{"formula": "Ga₄SnTe₇", "sg": "Pc", "xc": "DFT-HSE06", "remark": "doubtful: it includes the strain energy of another functional's geometry", "formation enthalpy [eV per atom]": -0.4}
{"formula": "Ga₂NiMgCa", "sg": "P4/mmm", "xc": "DFT-PBEsol", "D_calc [g/cm3]": 4.434, "mean nearest-neighbor separation [Å]": 2.488, "a [Å]": 4.571, "c [Å]": 4.705, "mean distance d_avg of the 6 nearest atoms from the Ni site [Å]": 2.308}
{"formula": "Zn₂Hg₂MgTe₅", "sg": "Imm2", "xc": "SCAN", "remark": "doubtful: it includes the strain energy of another functional's geometry", "formation enthalpy [eV per atom]": -0.4}
{"formula": "Mn₄WNb₅", "sg": "P4/mmm", "xc": "MS0", "DOS within ~0.2 eV of E_F [states/eV per atom]": 0.467}
{"formula": "GeTeF₆", "sg": "R3̄", "case": "under 5 GPa", "xc": "DFT-PBEsol", "cell volume per atom [Å³/atom]": 14}
{"formula": "ZnTi₄SiC₂", "sg": "P6̄m2", "xc": "PET-OMat-S (machine-learned potential)", "bulk modulus K [GPa]": 136}
{"formula": "VMoP2", "sg": "P63/mmc", "xc": "DFT-PBEsol", "cell volume per atom [Å³/atom]": 14}
{"formula": "Al₂LiAgTe₄", "sg": "I4̄", "xc": "DFT-HSE06", "theoretical E_g [eV]": 2.7}
{"formula": "Al₈W", "sg": "I4/mmm", "case": "+1% biaxial strain parallel to (001)", "xc": "DFT-r2SCAN", "a [Å]": 8.780, "c [Å]": 3.685, "D_calc [g/cm3]": 4.673, "mean nearest-neighbor separation [Å]": 2.727, "shortest W nearest-neighbour distance [Å]": 2.721, "distance from tungsten to the furthest atom in its first coordination sphere [Å]": 2.858}
{"formula": "PtCo₄V₂GeSi₄", "sg": "I4mm", "case": "under 2.5 GPa", "xc": "DFT-r2SCAN", "magnetic moment per atom [Bohr magnetons per atom]": 0.3}
{"formula": "C8H6Se2", "sg": "P21/c", "xc": "TASK", "remark": "doubtful", "m_h* (harmonic average over directions) [m0]": 3.415}
{"formula": "Mn2Zr2CGe2", "sg": "I4/mmm", "xc": "DFT-r2SCAN", "DOS within ~0.2 eV of E_F [states/eV per atom]": 0.443, "DOS spin polarization near E_F [%]": -11.43, "maximum local spin moment [μ_B]": 3.037}
{"formula": "Sn2Se3", "sg": "R-3m", "xc": "rVV10", "DOS within ~0.2 eV of E_F [states/eV per atom]": 0.472, "G_H [GPa]": 7.19, "Hill Young's modulus E_H [GPa]": 20.39, "elastic stiffness constant C11 [GPa]": 69.67, "elastic stiffness constant C12 [GPa]": 34.50, "elastic stiffness constant C13 [GPa]": 31.55}
{"formula": "NbPdSe", "sg": "P2₁3", "xc": "DFT (LDA)", "DOS within ~0.4 eV of E_F [states/eV per atom]": 1.025}
{"formula": "cubic Sc₂O₃", "experimental value": "band gap 6.3 eV", "xc": "DFT-HSE06", "theoretical smallest direct gap [eV]": 5.673}
{"formula": "Ba3Mg2Cu2As4", "sg": "P-3m1", "xc": "SevenNet-l3i5 (machine-learned potential)", "formation enthalpy [eV per atom]": -0.9}
{"formula": "Fe₃Ta₂Hf", "sg": "P4/mmm", "xc": "DFT-HSE06", "remark": "doubtful", "formation enthalpy [eV per atom]": 0.1}
{"formula": "CO₂", "sg": "P4₂/mnm", "case": "under 2 GPa", "experimental value": "CO2 (Pa-3) at ambient pressure: volume 14.82 Å³/atom (150 K, diffraction)", "xc": "HSE06+D3", "cell volume per atom [Å³/atom]": 13}
{"formula": "TaMoIr2Co4", "sg": "Cmmm", "case": "-1.5% uniaxial strain along [001]", "xc": "DFT-PBEsol", "magnetic moment per atom [Bohr magnetons per atom]": 0.0}
{"formula": "BiLuC₃N₆", "sg": "R3", "xc": "LAK", "remark": "doubtful", "m_h* (harmonic average over directions) [m0]": 1.963}
{"formula": "AuKCl₄", "sg": "P2₁/c", "case": "uniaxial [010] strain of +0.8%", "xc": "DFT-PBEsol", "strain energy [meV atom⁻¹]": 0.017, "uniaxial normal stress (compression negative) [GPa]": 0.076}
{"formula": "Ru2Co3Ni", "sg": "Pm", "case": "at 3 GPa", "xc": "DFT-PBEsol", "DOS within ~0.4 eV of E_F [states/eV per atom]": 1.279, "DOS spin polarization near E_F [%]": -10.65, "maximum local spin moment [μ_B]": 1.596}
{"formula": "Pt₂RhRu₃", "sg": "P3m1", "xc": "HISS", "DOS within ~0.2 eV of E_F [states/eV per atom]": 0.704}
{"formula": "H2CoO2", "case": "sheet, spins 120° order", "xc": "rev-vdW-DF2", "magnetic moment per atom [Bohr magnetons per atom]": 0.0}
{"formula": "Zn₄Cd₄Se₇Te", "sg": "Pmm2", "xc": "PBEsol+D3", "theoretical smallest direct gap [eV]": 0.645}
{"formula": "Zr3Ti3GaBi2", "sg": "P-62m", "xc": "PBEsol+DMFT", "largest lasting magnetic moment of any d shell in the paramagnetic regime [μ_B]": 0.109, "highest instantaneous on-site magnetic moment of the d electrons [μ_B]": 1.649, "m*/m_band": 1.092}
{"formula": "W2Co3Ni3", "sg": "R32", "xc": "MACE-MPA-0 (machine-learned potential)", "remark": "without LO-TO splitting", "ω_max(Γ) [cm^-1]": 338}
{"formula": "SnNi₃Y₃", "sg": "Cmcm", "xc": "MACE-MPA-0 (machine-learned potential)", "cell volume per atom [Å³/atom]": 20}
{"formula": "PdRhAs", "sg": "P4/nmm", "xc": "DFT-PBEsol", "DOS within ~0.2 eV of E_F [states/eV per atom]": 0.147}
{"formula": "CuRuCaSi₂", "sg": "I4̄m2", "xc": "DFT-HSE06", "theoretical E_g [eV]": 0.0}
{"formula": "CoV₅Si₂", "sg": "P4̄m2", "case": "uniaxial [110] strain of +3.6%", "xc": "DFT-r2SCAN", "mean ε_trans [%]": -0.800}
{"formula": "Sn4SeS3", "sg": "Pm", "case": "-1.2% biaxial strain in the (010) plane", "experimental value": "SnS0.75Se0.25 (alloy, orthorhombic, Pnma): smallest direct gap 1.2 eV (film, UV-Vis transmission)", "xc": "DFT-HSE06", "theoretical E_g [eV]": 0.8}